DFT (LDA) gives orthorhombic Pt5Cu in Cmmm, No. 65 (at the lattice parameters of Pt5Au) a density of states within about 0.2 eV of the Fermi level of 1.148 states/eV per atom. DFT (PBEsol) predicts that tetragonal Mg5NiIn in P4/mmm, No. 123 ((001) biaxial strain, ε = -1.5%) has a volume of 20.1 Å³ per atom. mBJ gives reidite (ZrSiO4) in I41/a, No. 88 ((110) biaxial strain, ε = +1.5%) (remark: doubtful) a mean electron effective mass of 4.85 electron masses. DFT (r2SCAN) predicts that orthorhombic Sc2LiAgTe4 in Ima2, No. 46 has a formation energy of -1.14 eV per atom. HSE06+D3(BJ) gives C8H8OS2 in P-1 (+1% biaxial strain in the (001) plane) a calculated smallest direct gap of 2.869 eV, an energy relative to the unstrained cell of 0.139 meV/atom and a mean in-plane stress, positive in tension of 0.248 GPa. DFT (PBEsol) gives Ta3O8 in Pmma a volume of 13.4 Å³ per atom. As measured, it has a volume of 13.02 Å³/atom (diffraction). r2SCAN+D3(BJ) gives rhombohedral TiSn2Se3S3 in R3, No. 146 a density of 4.813 g/cm³, a mean distance to the nearest neighbour of 2.527 Å, a lattice constant a of 6.399 Å, a lattice constant c of 18.05 Å and a mean distance from the Ti site to its 6 nearest neighbours of 2.540 Å. DFT (r2SCAN) predicts that orthorhombic MgHg2Zn3Te6 in Pmm2, No. 25 (at 1 GPa) has a mean electron effective mass of 0.09 electron masses.